{"formula": "monoclinic Be2Ge2PAs3", "sg": "C2", "xc": "SCAN0", "average volume per atom [Å3/atom]": 18.7}
{"formula": "rhombohedral Ir4P4Te3S", "sg": "R3", "case": "under biaxial strain of +3% in the (0001) plane", "xc": "HSE06", "average volume per atom [Å3/atom]": 18.2}
{"formula": "hexagonal Pd3Pt", "sg": "P-6m2", "xc": "PBEsol", "average volume per atom [Å3/atom]": 14.7}
{"formula": "trigonal IrLaPoO6", "sg": "P312", "xc": "HSE06", "average volume per atom [Å3/atom]": 14.5}
{"formula": "CsRbGeF4Br2", "sg": "I-4m2", "xc": "PBEsol", "average volume per atom [Å3/atom]": 26.7}
{"formula": "orthorhombic Nb2ZrCaB8", "sg": "Immm", "xc": "r2SCAN", "average volume per atom [Å3/atom]": 10.0}
{"formula": "Na2TlInBr4", "sg": "P2/m", "case": "+3% uniaxial strain along [100]", "xc": "HSE06", "average volume per atom [Å3/atom]": 32.7}
{"formula": "cubic InTi3B", "sg": "Pm-3m", "xc": "optPBE-vdW", "average volume per atom [Å3/atom]": 16.4}
{"formula": "orthorhombic Ga4Pt2ZrHf", "sg": "Amm2", "case": "P = 4 GPa", "xc": "PBEsol", "average volume per atom [Å3/atom]": 16.0}
{"formula": "SrMg2H6", "sg": "P-31m", "xc": "PBEsol", "average volume per atom [Å3/atom]": 12.8}
{"formula": "tetragonal AlAgO2", "sg": "I-42d", "measured": "AlAgO2 (P63/mmc): volume = 11.09 Å³/atom (diffraction)", "xc": "r2SCAN", "average volume per atom [Å3/atom]": 12.7}
{"formula": "trigonal CMo2", "sg": "P-3m1", "xc": "PBEsol", "average volume per atom [Å3/atom]": 12.3}
{"formula": "Ba2LuAsO6", "sg": "Fm-3m", "xc": "PBEsol", "average volume per atom [Å3/atom]": 13.3}
{"formula": "orthorhombic ordered Al0.5Ga0.5P", "sg": "Pmn21", "xc": "r2SCAN+D3(BJ)", "average volume per atom [Å3/atom]": 21.2}
{"formula": "monoclinic Zn3MgS2Se2", "sg": "Pm", "xc": "SevenNet-0+D3(BJ) (machine-learned potential)", "average volume per atom [Å3/atom]": 21.8}
{"formula": "trigonal Mo3TiS5Te3", "sg": "P3m1", "xc": "rVV10", "average volume per atom [Å3/atom]": 21.5}